{"compound": "NbMo4Si", "space_group": "Amm2", "system": "+2% uniaxial strain along [001]", "method": "HISS", "calculated band gap [eV]": 0.00}
{"compound": "ScAgSe2", "space_group": "C2/m, no. 12", "method": "PBEsol", "bulk modulus [GPa]": 53}
{"compound": "Si2CN4", "space_group": "Aea2", "method": "r2SCAN", "lattice constant a [Å]": 5.468, "lattice constant b [Å]": 13.93, "lattice constant c [Å]": 4.850, "density [g/cm³]": 2.234, "mean distance to the nearest neighbour [Å]": 1.490, "shortest distance from Si to its first shell of neighbours [Å]": 1.690, "experimental value": "a = 5.44, b = 13.58, c = 4.81 Å (powder, diffraction, on the paper's own axes)"}
{"compound": "HfPt5Al4", "space_group": "P4/mmm, no. 123", "method": "SevenNet-0 (machine-learned potential)", "lowest optical phonon at the zone centre (negative if imaginary) [cm⁻¹]": 16.78}
{"compound": "BaWO4", "space_group": "I41/amd, no. 141", "method": "LAK", "remark": "doubtful: it includes the strain energy of another functional's geometry", "energy relative to the I41/a structure [meV/atom]": 53.48}
{"compound": "SrPd7", "space_group": "Fm-3m, no. 225", "method": "HSE06", "remark": "without LO-TO splitting", "top optical phonon [cm-1]": 214}
{"compound": "SiC", "space_group": "P-6m2, no. 187", "method": "LDA", "density of states within about 0.2 eV of the Fermi level [states/eV per atom]": 0.286, "mean Fermi velocity [10⁵ m/s]": 10.71, "energy relative to the P63mc structure [meV/atom]": 1279}
{"compound": "ordered In0.2Al0.8P0.4Sb0.6", "space_group": "R3m, no. 160", "method": "HISS", "calculated smallest direct gap [eV]": 0.528}
{"compound": "V3In", "space_group": "Pm-3n, no. 223", "method": "MACE-MPA-0 (machine-learned potential)", "volume [Å³/atom]": 15.3}
{"compound": "YGeNO2", "space_group": "Imma, no. 74", "method": "r2SCAN", "lowest optical phonon at the zone centre (negative if imaginary) [cm⁻¹]": -84.10}
{"compound": "CuBC4N4", "space_group": "P-43m, no. 215", "system": "-4.5% uniaxial strain parallel to [001]", "method": "evGW0+BSE", "binding energy of the lowest direct exciton [eV]": 1.545, "energy of the lowest bright exciton [eV]": 4.316, "refractive index at 589 nm with excitons": 1.812}
{"compound": "NbV2C", "space_group": "Cmcm, no. 63", "method": "HSE06", "volume [Å³/atom]": 11.7}
{"compound": "Nb2TaMo", "space_group": "Cmm2, no. 35", "method": "PBEsol", "remark": "without LO-TO splitting", "top optical phonon [cm-1]": 213}
{"compound": "BaMgBiF", "space_group": "P4/nmm, no. 129", "method": "TASK", "remark": "doubtful", "hole mass (harmonic mean over directions) [m_e]": 0.495}
{"compound": "TiSTe", "space_group": "P-3m1, no. 164", "system": "biaxial ε_∥ = -3%, (0001) plane", "method": "r2SCAN+rVV10", "volume [Å³/atom]": 21.9}
{"compound": "TiSi2C3", "space_group": "P3m1, no. 156", "method": "r2SCAN", "density [g/cm³]": 3.450, "mean distance to the nearest neighbour [Å]": 1.912, "lattice constant a [Å]": 3.146, "lattice constant c [Å]": 7.865, "mean distance from the Ti site to its 4 nearest neighbours [Å]": 2.009}